First-principles data

[r²SCAN+rVV10] hexagonal La3ZrSb5 in P63/mcm: E_form = -1.25 eV/atom
[r²SCAN+rVV10] CuBrCl in P21: volumetric mass density = 4.42 g/cc, signed distance to the hull of all other phases (positive above) = 27 meV atom⁻¹, atomization energy per atom = 2.89 eV/atom
[r²SCAN+U] rhombohedral Sr5Fe2MoO12 in R3: volume = 13.5 A^3/atom
[r²SCAN+U] rhombohedral MnF3 (manganese(III) fluoride) in R3: E_form = -2.66 eV/atom; vs measured: MnF3 (C2/c): formation enthalpy = -2.775 eV/atom (298.15 K)
[r2SCAN] tetragonal Cu5O8 in I-4m2: theoretical band-gap energy = 0.00 eV
[r²SCAN+rVV10] orthorhombic K2RuO4 (potassium ruthenate) in Pnma: theoretical band-gap energy = 1.32 eV
[r2SCAN] SmBi in Fm-3m: volume = 33.2 A^3/atom; vs measured: volume = 32.19 Å³/atom (diffraction)
[HSE06] hexagonal NaBeAs in P-6m2: theoretical band-gap energy = 1.04 eV
[r²SCAN+rVV10] monoclinic HfSeS in P21/m: E_form = -1.67 eV/atom
[r²SCAN+D4] HfRhBi in F-43m: E_form = -0.73 eV/atom
[PBE] hexagonal YHg3 in P63/mmc: E_form = -0.38 eV/atom
[HSE06] CuMn2(HAsO4)2(OH)2 in P21/c: theoretical direct band gap = 2.66 eV